Relaxed structures from a DFT study of interstitial P in LiNbO3 (R3c)

They can include metastable forms and reference structures, such as a clean host or a free molecule. Learned potentials proposed many of the starting structures, and made any amorphous part.

A periodic cell (Li16Nb16O48P, charge +4, atomic moments summing to 0.9 μB), relaxed in r2SCAN with forces of up to 0.66 eV/Å left:
81
Lattice="-5.1376 -8.8986 0 -10.2753 0 0 -5.1376 -2.9662 -9.2559" pbc="T T T"
Nb -17.861 -10.364 -8.662
Nb -12.934 -10.313 -8.615
Nb -15.422 -6.048 -8.637
Nb -10.279 -5.927 -8.431
O -14.561 -10.568 -7.665
O -9.421 -10.45 -7.704
O -14.391 -7.335 -7.675
O -14.626 -4.434 -7.684
O -6.821 -2.929 -7.682
O -12.171 -8.928 -7.614
O -17.324 -8.81 -7.643
O -9.258 -7.258 -7.58
O -11.956 -6.164 -7.59
O -6.74 -6.087 -7.612
O -9.635 -4.372 -7.58
O -11.905 -2.807 -7.624
Li -10.279 -8.788 -7.019
Li -12.748 -4.491 -7.029
Li -7.796 -4.529 -7.017
Li -15.433 -8.9 -6.907
Nb -5.137 -2.948 -6.816
Nb -7.631 -7.482 -6.264
Nb -12.942 -7.431 -6.23
Nb -10.254 -2.883 -6.231
O -11.179 -7.714 -5.363
O -8.302 -5.814 -5.362
O -11.389 -4.266 -5.365
O -16.12 -10.297 -5.336
O -13.863 -8.81 -5.34
O -8.689 -8.753 -5.27
O -16.268 -7.606 -5.324
O -13.543 -5.908 -5.284
O -8.626 -3.118 -5.289
O -3.765 -3.062 -5.151
O -5.916 -4.123 -5.132
O -5.76 -1.731 -5.14
Li -10.275 -5.929 -4.796
Li -17.977 -10.363 -4.676
Li -12.865 -10.368 -4.655
Li -15.425 -5.956 -4.655
P -5.151 -2.967 -4.096
Nb -10.306 -8.806 -3.987
Nb -7.751 -4.55 -3.997
Nb -12.745 -4.449 -3.967
Nb -15.42 -8.895 -3.898
O -4.411 -4.227 -3.172
O -6.592 -2.95 -3.153
O -4.401 -1.706 -3.176
O -11.939 -9.069 -3.028
O -6.844 -9.145 -3.042
O -9.59 -7.391 -2.99
O -14.771 -7.311 -3.035
O -11.874 -5.816 -3.021
O -6.729 -5.798 -3.001
O -9.377 -4.6 -3.019
O -12.163 -2.936 -3.01
O -9.225 -1.356 -3.047
Li -7.699 -7.481 -2.355
Li -12.896 -7.401 -2.358
Li -10.22 -2.924 -2.348
Li -5.137 -2.973 -1.768
Nb -10.245 -5.905 -1.666
Nb -5.204 -5.938 -1.577
Nb -2.55 -1.534 -1.583
Nb -7.655 -1.447 -1.619
O -8.409 -8.867 -0.784
O -13.748 -6.091 -0.8
O -8.679 -2.84 -0.792
O -13.493 -8.848 -0.728
O -11.224 -7.258 -0.659
O -6.128 -7.303 -0.696
O -8.569 -6.109 -0.721
O -10.988 -4.393 -0.698
O -11.178 -1.671 -0.71
O -5.801 -4.4 -0.637
O -3.569 -2.834 -0.643
O -6.037 -1.681 -0.642
Li -15.389 -8.913 -0.539
Li -2.624 -4.461 -0.001
Li -7.679 -4.394 -0.017
Li -5.114 -0.041 -0.011
